Simulation summary

| formula | symmetry | case | theory | result | measured |
|---|---|---|---|---|---|
| tetragonal La2Ir4GeAs3 | P-4m2 | - | TASK | density of states within about 0.4 eV of the Fermi level 0.473 states/eV per atom | - |
| tetragonal MoMnCo2 | P4/mmm | H_{i}⁰ center, 32-site supercell | DFT (PBEsol) | density of states within about 0.4 eV of the Fermi level 0.842 states/eV per atom; spin polarisation near the Fermi level -0.86 %; largest spin moment on one atom 1.385 μB | - |
| trigonal NbVP | P31m | Mn_{V} center, 1 of 9 replaced | DFT (PBEsol) | density of states within about 0.4 eV of the Fermi level 0.594 states/eV per atom | - |
| orthorhombic TaB | Cmcm | - | DFT (r2SCAN) | lattice constant a 3.282 Å; lattice constant b 8.693 Å; lattice constant c 3.156 Å; density 14.14 g/cm³; mean distance to the nearest neighbour 2.143 Å; shortest distance between two atoms 1.892 Å | a = 3.28, b = 8.67, c = 3.15 Å (polycrystal, X-ray diffraction, on the paper's own axes), density 14.2 g/cm³ (orthorhombic, 298 K) |
| MgZn2SSe2 | Imm2 | As substituting for Se (next to 4 Zn), 1 in 10 | DFT (r2SCAN) | substitution energy 2.38 eV | - |
| rhombohedral Sc3Ti5N8 | R-3m | - | DFT (r2SCAN) | density 4.973 g/cm³; mean distance to the nearest neighbour 2.145 Å; lattice constant a 6.116 Å; lattice constant c 15.04 Å; mean distance from Ti to its 6 nearest neighbours 2.142 Å | - |
| Sc5Rh6Ga | Immm | - | DFT (PBEsol) | elastic Debye temperature 387.2 K | - |
| tetragonal Nb4N5 | I4/m | Hf_{Nb} center, 1 of 16 replaced | optB86b-vdW | density of states within about 0.4 eV of the Fermi level 0.229 states/eV per atom | - |